{"compound": "tetragonal K2CuAuI6 (potassium copper gold iodide)", "space_group": "No. 139", "method": "PET-MAD-S 1.6 (machine-learned potential)", "volume [Å³/atom]": 38.7}
{"compound": "monoclinic Nb3WCo2Si4 (niobium tungsten cobalt silicide)", "space_group": "No. 5", "method": "HSE06", "energy of formation [eV/atom]": -0.55}
{"compound": "monoclinic intermetallic Zr5TaRu8Ga2", "space_group": "No. 10", "system": "+2.4% biaxial strain in the (100) plane, other dimensions held", "method": "HSE06", "computed band gap [eV]": 0.00}
{"compound": "PbCdSnSe3", "space_group": "P3m1", "method": "PBEsol", "volume [Å³/atom]": 25.6}
{"compound": "monoclinic SnZnCuAgSe4", "space_group": "No. 5", "system": "C2 order", "method": "HSE06", "energy of formation [eV/atom]": -0.50}
{"compound": "tetragonal Cr5B3 (chromium boride)", "space_group": "No. 140", "system": "-0.75% biaxial strain in the (001) plane", "method": "HISS", "volume [Å³/atom]": 8.6, "expt.": "unstrained Cr5B3 (I4/mcm): volume = 9.18 Å³/atom (diffraction)"}
{"compound": "rhombohedral intermetallic VAu", "space_group": "No. 166", "method": "r²SCAN", "remark": "doubtful", "density of states within about 0.2 eV of the Fermi level [states/eV per atom]": 1.141}
{"compound": "tetragonal Na2InGaTe4 (sodium indium gallium telluride)", "space_group": "No. 121", "method": "HSE06", "computed smallest direct gap [eV]": 1.358, "hole mass (harmonic mean over directions) [m_e]": 0.914}
{"compound": "trigonal Sr2ZnO3 (strontium zinc oxide)", "space_group": "No. 164", "method": "LDA", "volume [Å³/atom]": 13.7}
{"compound": "tetragonal intermetallic WCoPt2", "space_group": "No. 139", "system": "spins alternating (110) planes", "method": "SOGGA11", "computed band gap [eV]": 0.00}
{"compound": "rhombohedral Sc2AsS", "space_group": "No. 166", "method": "MACE-MPA-0 (machine-learned potential)", "lowest optical phonon at the zone centre (negative if imaginary) [cm⁻¹]": 153.6}
{"compound": "monoclinic MoNbAs3 (molybdenum niobium arsenide)", "space_group": "No. 12", "method": "PBEsol", "density of states within about 0.2 eV of the Fermi level [states/eV per atom]": 0.483, "shear modulus (Hill average) [GPa]": 64.47, "Young's modulus (Hill average) [GPa]": 162.4, "Poisson's ratio (Hill average)": 0.259, "longitudinal speed of sound in a polycrystal [km/s]": 5.065, "transverse speed of sound in a polycrystal [km/s]": 2.887}
{"compound": "Ti3B2O", "space_group": "C2/m", "method": "r²SCAN", "mean distance from the B site to its 6 nearest neighbours [Å]": 2.215}
{"compound": "trigonal intermetallic Pb7Bi2", "space_group": "No. 162", "method": "PET-MAD-S 1.6 (machine-learned potential)", "remark": "without LO-TO splitting", "top optical phonon [cm-1]": 68}
{"compound": "orthorhombic La4AsTe3", "space_group": "No. 65", "method": "r²SCAN", "energy of formation [eV/atom]": -1.88}
{"compound": "spinel CdIn2S4", "method": "revTPSS", "volume [Å³/atom]": 23.4, "expt.": "volume = 22.48 Å³/atom (diffraction)"}
{"compound": "tetragonal Fe2YGeP", "space_group": "No. 107", "system": "-1.2% uniaxial strain along [110]", "method": "r²SCAN", "mean transverse strain [%]": 0.311}
{"compound": "hexagonal intermetallic Ti3Pd2PtIn3", "space_group": "No. 189", "method": "HSE06", "density of states within about 0.2 eV of the Fermi level [states/eV per atom]": 0.266, "spin polarisation near the Fermi level [%]": 8.62, "largest spin moment on one atom [μB]": 0.726}
{"compound": "tetragonal intermetallic MnCu2Zn", "space_group": "No. 123", "method": "PBEsol", "density of states within about 0.4 eV of the Fermi level [states/eV per atom]": 0.618, "largest spin moment on one atom [μB]": 3.182}
{"compound": "Ba2OsN2", "space_group": "I4/mmm", "method": "PET-OMat-S (machine-learned potential)", "remark": "without LO-TO splitting", "top optical phonon [cm-1]": 893}
{"compound": "monoclinic CdBi2O6 (cadmium bismuth oxide)", "space_group": "No. 12", "method": "MACE-MPA-0 (machine-learned potential)", "remark": "without LO-TO splitting", "top optical phonon [cm-1]": 496}
{"compound": "tetragonal Fe2PdAlC (iron palladium aluminum carbide)", "space_group": "No. 123", "method": "LDA", "remark": "doubtful", "volume [Å³/atom]": 11.0}
{"compound": "cubic intermetallic Pt7Cu", "space_group": "No. 225", "method": "M06-SX", "density of states within about 0.2 eV of the Fermi level [states/eV per atom]": 0.546}
{"compound": "orthorhombic Ag4Be2SiGeS8", "space_group": "No. 38", "method": "MS1", "volume [Å³/atom]": 19.5}